First-principles data

According to DFT-PBEsol, LiNbCoAl (F-43m) has an atomic volume of 13 A^3/atom.
At the DFT-r2SCAN level, LaCo3Pd2 (Cmmm) (-1% uniaxial deformation along [010]) shows an atomic volume of 16 A^3/atom.
At the DFT-PBEsol level, RhCu2Al (F-43m) shows an atomic volume of 12 A^3/atom.
At the DFT-PBEsol level, fluorite-type PtSn2 (Fm-3m) (-2.4% biaxial strain in the (110) plane) shows an atomic volume of 22 A^3/atom. Experiment gives unstrained PtSn2 (Fm-3m) a volume of 22.19 Å³/atom (diffraction).
At the DFT (LDA) level, ZrSSe (P3m1) (+3% biaxial strain parallel to (0001)) shows an atomic volume of 23 A^3/atom.
At the DFT-PBEsol level, MgZnPbSnS4 (P2/m) shows an atomic volume of 21 A^3/atom.
According to DFT-HSE06, MnP-type palladium monosilicide (Pnma) (-3.6% biaxial strain parallel to (100)) has an atomic volume of 14 A^3/atom. As measured, unstrained PdSi (Pnma) has a volume of 14.65 Å³/atom (diffraction).
According to MS-B86bl, barium silicide (BaSi2) (P6/mmm) (-3% biaxial strain parallel to (11-20)) has an atomic volume of 24 A^3/atom. Experiment gives unstrained BaSi2 (P6/mmm) a volume of 26.87 Å³/atom (diffraction).